In the lab, IrSn (P63/mmc) shows a volume of 19.05 Å³/atom (diffraction). At the HSE06 level, IrSn (P2_1/c) shows a volume of 17.4 Å³ per atom.
At the r2SCAN level, FeAu2In (Pmmm) shows a volume of 17.2 Å³ per atom.
According to MS-PBEl, Mg5Zr3 (I4/mmm) has a volume of 22.4 Å³ per atom.
At the OFR2 level, Ni6SiGe (P4/mmm) ([100] axis strained uniaxially by +1%) shows a volume of 10.7 Å³ per atom.
According to PBEsol, Zn2SnPbAs2Sb2 (Fmm2) has a volume of 28.6 Å³ per atom.
Measurements on Cs2SnCl6 (Fm-3m) find a volume of 30.77 Å³/atom (diffraction). According to PET-MAD-S 1.6 (machine-learned potential), vacancy-ordered double perovskite Cs2SnCl6 (Fm-3m) has a volume of 31.9 Å³ per atom.
At the SevenNet-0 (machine-learned potential) level, CePtSi (I4_1md) (pressurized to 3 GPa) shows a volume of 20.4 Å³ per atom.
As measured, unstrained ZnO (P63mc) has a volume of 11.90 Å³/atom (293 K, diffraction). At the r2SCAN level, rock-salt ZnO (Fm-3m) (-1.5% uniaxial strain along [001]) shows a volume of 9.7 Å³ per atom.
In the lab, SbCl5 (P21/c) shows a volume of 27.27 Å³/atom (diffraction). According to r2SCAN+D3(BJ), SbCl5 (P2_1/c) has a volume of 27.4 Å³ per atom.
As measured, Pd (Fm-3m) has a volume of 14.71 Å³/atom (diffraction). At the r2SCAN level, hcp Pd shows a volume of 15.0 Å³ per atom.
At the r2SCAN level, ZnWN2 (P6_3mc) (pressurized to 20 GPa) shows a volume of 10.0 Å³ per atom.
In the lab, unstrained BaLuCuFeO5 (P4mm) shows a volume of 12.58 Å³/atom (diffraction). According to r2SCAN, BaLuCuFeO5 (P4mm) ([110] axis strained uniaxially by -0.75%) (remark: not the ground state) has a volume of 12.7 Å³ per atom.
According to PBEsol, Sr7Bi3O2 (I4/mmm) has a volume of 29.4 Å³ per atom.
At the PBEsol level, CaInSb (P63/mmc) (at 2 GPa) shows a volume of 26.4 Å³ per atom.
According to MACE-MPA-0+D3(BJ) (machine-learned potential), C2HCl5 (Pnma) ([001] axis strained uniaxially by +1.6%) has a volume of 22.0 Å³ per atom.
According to TM, NaYPo2 (R-3m) has a volume of 32.9 Å³ per atom.